Q: What does r2SCAN + SOC give for CuBaF6 (P-1)?
A: The orbital contribution to the Cu magnetic moment with spins oriented along [−0.21 0.72 1] is 0.009 μ_B and the orbital contribution to the Cu magnetic moment with spins oriented along [1 0.38 0.22] is 0.039 μ_B.

Q: What does DFT-r2SCAN give for Ni4FeY (Cmmm)?
A: The Y 4d contribution to N(E_F) in states per eV per Y atom is 0.32, the Fe 3d contribution to N(E_F) in states per eV per Fe atom is 0.60 and the Ni 3d contribution to N(E_F) in states per eV per Ni atom is 0.36.

Q: What does DFT-r2SCAN give for Y5Se2S5 (C2/m)?
A: The luminous transmittance T_lum for a 10 nm thin film is 87 %, the width of the hyperbolic region is 0.57 eV and the average interband contribution to Im(ε) in the 800–2500 nm range is 3.4.

Task: estimate the r2SCAN+rVV10 result for SbPO4 (P2_1/m).
Answer: mean net atomic charge of Sb from Bader analysis 2.16 e, mean net atomic charge of P from Bader analysis 3.88 e and mean net atomic charge of O from Bader analysis -1.51 e

Q: What does DFT-r2SCAN give for AgTlO2 (R-3m)?
A: The color coordinate L* is 54, the CIELAB a* is 0.00, the CIE b* is 1 and the CIELAB chroma is 1.

Q: What does DFT-r2SCAN give for K2LiCrH6 (P-3m1)?
A: The mean atomic spin moment of chromium including its induced spin density is 3 μ_B.

Q: What does DFT-r2SCAN give for YMoN3 (Ama2)?
A: The heat of formation is -1.08 eV per atom.

Task: estimate the DFT-r2SCAN result for Co2FeLa (R-3m).
Answer: position of the reflectivity dip 540 nm and reflectivity at the dip 52 %

Task: estimate the DFT-r2SCAN result for YMg5Ag (Cmcm).
Answer: color coordinate L* 88, CIELAB a* 0.00, CIE b* 3 and CIELAB chroma 3

Q: What does DFT-r2SCAN give for La4C7 (P2_1/c)?
A: The heat of formation is -0.31 eV per atom.

Task: estimate the r2SCAN+U+rVV10 result for Cr2Cs3I9 (P6_3/mmc).
Answer: incompressibility 14 GPa

Q: What does r2SCAN+rVV10 give for C26H28Cl2N4O2RuS2 (C2)?
A: The m_h at 11° to [100] is 7.0 m₀, the m_h* along b is 14 m₀ and the hole mass 11° off the ab-plane normal is 41 m₀.

Task: estimate the DFT-r2SCAN result for TiMgBi2O6 (R3).
Answer: bulk-to-shear modulus ratio 2.27, speed of longitudinal sound waves 4.52 km s⁻¹, shear wave velocity 2.38 km s⁻¹, mean sound speed 2.66 km s⁻¹, T_Debye 341 K and κ_L,min 0.95 W/m·K

Q: What does r2SCAN+rVV10 give for Ca7PoBr12 (R-3)?
A: The E_hull is 34 meV atom⁻¹, the energy of cohesion is 3.98 eV per atom, the mass per unit volume is 3.51 g/cc and the formation enthalpy with spin-orbit coupling is -2.182 eV per atom.

Task: estimate the r2SCAN+U+rVV10 result for K2MnBr6 (P21/c).
Answer: heat of formation -1.29 eV per atom

Q: What does r2SCAN+rVV10 give for C5H2AgN5 (Pna2_1)?
A: The nearest-neighbour N–H distance is 1.01 angstrom, the nearest-neighbour C–N distance is 1.16 angstrom and the nearest-neighbour Ag–N distance is 2.21 angstrom.

Task: estimate the DFT-HSE06 result for K3LuP2O8 (P2_1/m).
Answer: calculated E_gap 6.87 eV

Task: estimate the DFT-r2SCAN result for PdNa2H4 (I4/mmm).
Answer: principal component of the electric field gradient at the sodium site -0.29 ×10²¹ V/m², sodium electric field gradient (EFG) asymmetry parameter 0.00, absolute value of the nuclear quadrupole coupling constant of sodium 0.737 MHz, Na NQR frequency ν_NQR (highest line) 0.369 MHz, principal component of the electric field gradient at the hydrogen site 0.94 ×10²¹ V/m² and hydrogen electric field gradient (EFG) asymmetry parameter 0.01

Task: estimate the DFT-r2SCAN result for PdSrLiAs2 (I-4m2).
Answer: worst-axis resistivity scaling figure of merit ρ_0 × λ 21.2 ×10⁻¹⁶ Ω m²

Task: estimate the DFT-r2SCAN result for CrMo2 (Cmcm).
Answer: C44 162 GPa, C55 97.6 GPa and C66 97.2 GPa

Q: What does DFT-r2SCAN give for ZrTi2NiPd3As4 (Pm)?
A: The nearest-neighbour Ni–As distance is 2.33 angstrom, the nearest-neighbour Pd–As distance is 2.46 angstrom, the nearest-neighbour Ti–As distance is 2.49 angstrom and the nearest-neighbour Zr–As distance is 2.71 angstrom.

Q: What does r2SCAN+U give for CrFeNaF6 (P321)?
A: The principal component of the electric field gradient at the sodium site is -0.37 ×10²¹ V/m², the sodium electric field gradient (EFG) asymmetry parameter is 0.64, the absolute value of the nuclear quadrupole coupling constant of sodium is 0.939 MHz, the Na NQR frequency ν_NQR (highest line) is 0.501 MHz, the principal component of the electric field gradient at the iron site is 21.3 ×10²¹ V/m² and the iron electric field gradient (EFG) asymmetry parameter is 0.18.

Task: estimate the r2SCAN shifted to the HSE06 gap result for Mg2O5S (C2/m).
Answer: refractive index in the long-wavelength limit 1.55, high-frequency relative permittivity 2.40, refractive index at a wavelength of 589 nm 1.56, zero-frequency electronic birefringence Δn(0) 0.008, birefringence Δn at 589 nm 0.009 and Abbe value 77

When CaGa2Al2 (I4/mmm) is measured, the volume is 20.16 Å³/atom (diffraction).
Task: estimate the DFT-r2SCAN result for CaGa2Al2 (P4/nmm).
Answer: V/N 20.1 Å^3/atom